Simulation summary

Ta5Ni [Cmmm, #65]
functional: PET-OMat-S (machine-learned potential)
elastic Debye temperature: 227.8 K

IrNi3Se8 [P-3m1, #164], atomically thin sheet, 3 ML
functional: MS-PBEl
work function: 5.1 eV

HfNb2Ge, thin film exposing the (001) face, thickness: approx. 8 Å, indexing: ordered cell, substitution: V for outermost Nb
functional: HSE12s
density of states within about 0.2 eV of the Fermi level: 0.696 states/eV per atom

Ga7Te10 [R32, #155], Cl incorporated on the Te sublattice (site 1 of 5), 1 of 20 replaced
functional: r2SCAN
substitution energy: -0.1 eV

Ti2SnPtS8 [P3m1], neutral Ti vacancy (site 1 of 2), 36-atom cell
functional: LDA
remark: doubtful: the moment doesn't fit the electron count, so bands are partly filled on this k-mesh
calculated gap between filled and empty levels: 0.000 eV

Cu3V2O8 (copper(II) orthovanadate) [P-1, #2], Hf incorporated on the vanadium sublattice, 1 of 4 replaced
functional: r²SCAN+D3(BJ)-ATM
net spin moment of the cell: 5 μB
largest spin moment on one atom: 0.694 μB

CdBiS2Cl [C2/m, #12]
functional: PET-OMAD-S (machine-learned potential)
energy of formation: -0.7 eV/atom

ZnSe (zinc selenide) [P42/mnm, #136], (110) surface, 12.1 Å thick layer
functional: HSEsol
remark: doubtful: the cell's symmetry or starting geometry may have kept it from a lower structure
calculated smallest direct gap: 0.684 eV
experiment: bulk ZnSe (F-43m): band gap = 2.8 eV (bulk)

15R-ZnS [R3m]
functional: LDA
calculated smallest direct gap: 1.888 eV
experiment: ZnS (sphalerite, F-43m): band gap = 3.7 eV (0 K)

1T-niobium disulfide
functional: r²SCAN+D3(BJ)
lattice constant a: 3.370 Å
lattice constant c: 5.879 Å
experiment: NbS2 (P-3m1): a = 3.42, c = 5.938 Å (film, 293 K, synchrotron powder XRD)

antiperovskite Sr3GeO [Pnma, #62], (001) surface, 7.1 Å thick layer
functional: PBEsol
electron affinity: 1.9 eV

HfZr7S4 [C2/m, #12], close dopant pair
functional: r2SCAN
shortest distance between the two Hf atoms: 3.113 Å

MoVTe4 [Cm, #8]
functional: rVV10
volume: 26 Å³/atom

Y6Cu18ZnGa11 [R32, #155]
functional: PBEsol
density of states within about 0.4 eV of the Fermi level: 0.475 states/eV per atom

HfTa5C6 [C2/m], Sn substituting for Ta (site 3 of 3), 1 in 15
functional: r2SCAN
remark: doubtful
density of states within about 0.4 eV of the Fermi level: 0.254 states/eV per atom

Zr2Rh2In [P4/mbm, #127], neutral Rh-on-In antisite, calculated in a cell of 30 atoms
functional: r2SCAN
density of states within about 0.4 eV of the Fermi level: 0.637 states/eV per atom

Nb3ReSe8 [Cm, #8], atomically thin sheet, 2 ML
functional: r²SCAN+D3(BJ)
spin polarisation near the Fermi level: -62.14 %

SrBi2O4 [C2/m, #12], Se incorporated on the O sublattice (site 2 of 4), 1 of 16 replaced
functional: HSE06
remark: doubtful: it includes the strain energy of another functional's geometry
substitution energy: 1.6 eV

TaAlB [Cmcm], (100) surface, 8.2 Å film
functional: HSE06
density of states within about 0.2 eV of the Fermi level: 0.534 states/eV per atom

NbAuAl [P-6m2, #187], neutral missing Nb atom, supercell size: 36 atoms, reference: pure elements
functional: PBEsol
defect formation energy: 1.2 eV

NaRhSe2 [R-3m, #166], neutral Se-on-Rh antisite, supercell size: 28 atoms, reference: pure elements
functional: PBEsol
defect formation energy: 1.8 eV

Pt5NiGe3 [Amm2, #38], (010) surface, 5.8 Å thick layer
functional: PBEsol
work function: 5.1 eV

La2RuIr3 [P63/mmc, #194]
functional: r2SCAN
density of states within about 0.4 eV of the Fermi level: 0.741 states/eV per atom

MnGeCl4 [C2/m], sheet, 1 layer
functional: r²SCAN+rVV10
electron affinity: 3.7 eV